First-principles data

Within evGW@r²SCAN, FeSi-type RuGe (+1% uniaxial strain parallel to [111]) (remark: doubtful) is found to have a computed direct band gap of 0.447 eV. Measurements on unstrained RuGe (B20 cubic, P213) find a band gap of 0.15 eV (ceramic, electrical resistivity).
Within PET-MAD-S 1.6 (machine-learned potential), AlB2-type tantalum diboride [P6/mmm] (-2% uniaxial strain parallel to [11-20]) (remark: without LO-TO splitting) is found to have a top zone-centre optical mode of 881 cm-1.
the Nb-Mo-Cu compound NbMo2Cu [P4/mmm] was studied in HISS, where its V/N equals 15.0 Å³ per atom.
Within HSE, Na2InYI6 (sodium indium yttrium iodide) [R3] is found to have a ρ of 3.979 g cm⁻³, a mean nearest-neighbour distance of 3.113 angstrom, a lattice parameter a of 8.098 angstrom, a c lattice constant of 22.29 angstrom and an Y-site bond length averaged over the 6 nearest neighbours of 3.041 angstrom.